We ran GGA-PBEsol on the Y-Ni-Al-Ga compound YNiAl4Ga2 (R-3m) and found that its bulk modulus is 85 GPa. We ran r²SCAN on the Cr-Mg compound CrMg6 (Fm-3m) (remark: not the ground state; doubtful) and found that its spin polarisation near the Fermi level is -39.96 %. We ran PET-OMat-S (machine-learned potential) on the Mg-Y-Lu-Co compound Mg3Y2Lu2Co2 (C2/m) (C2/m order with 75% unlike pairs) and found that its shear modulus (Hill average) is 24.34 GPa, its Young's modulus (Hill average) is 62.10 GPa, its highest zone-centre vibration of the computed cell is 243.1 cm⁻¹, its energy relative to the P2/m order is -7.139 meV/atom, its Poisson's ratio (Hill average) is 0.276 and its longitudinal speed of sound in a polycrystal is 3.715 km/s. We ran DFT-LDA on fluorite-type PbO2 and found that its volume is 12.7 Å³ per atom. As measured, PbO2 (P42/mnm) has a volume of 13.88 Å³/atom (diffraction). We ran HSE on the lithium hafnium zirconium nitride Li2HfZr3N6 (Cm) (at 6 GPa) and found that its computed band gap is 2.74 eV. When the Mn-Au compound MnAu2 (I4/mmm) is calculated with HSE, the computed band gap is 0.00 eV. When Ti2SiN (R-3m) is calculated with PET-MAD-S 1.6 (machine-learned potential), the shear modulus (Hill average) is 98.80 GPa, the Young's modulus (Hill average) is 245.8 GPa, the elastic constant C11 is 257.5 GPa, the elastic constant C12 is 71.63 GPa, the elastic constant C13 is 120.8 GPa and the elastic constant C33 is 325.8 GPa. When CO2-III (at 4 GPa) is calculated with DFT-LDA, the hole mass (harmonic mean over directions) is 1.950 m_e. We ran HISS on the strontium sulfide Sr2S3 (P-1) and found that its computed band gap is 2.96 eV. When TiIrCuAl5 (P3m1) (+2% biaxial strain in the (0001) plane) is calculated with PBEsol+DMFT, the largest lasting moment of a d shell in the paramagnet is 0.318 μB, the largest instantaneous moment of a d shell is 1.701 μB and the mass enhancement of the quasiparticles is 1.147. We ran HSE on CdHgSSe (P3m1) and found that its computed smallest direct gap is 0.761 eV. When the tantalum tungsten sulfide Ta3WS6 (R3) (+0.8% uniaxial strain along [11-20]) is calculated with GGA-PBEsol, the density of states within about 0.2 eV of the Fermi level is 0.523 states/eV per atom, the energy relative to the unstrained cell is 0.296 meV/atom and the uniaxial stress, positive in tension is 0.652 GPa.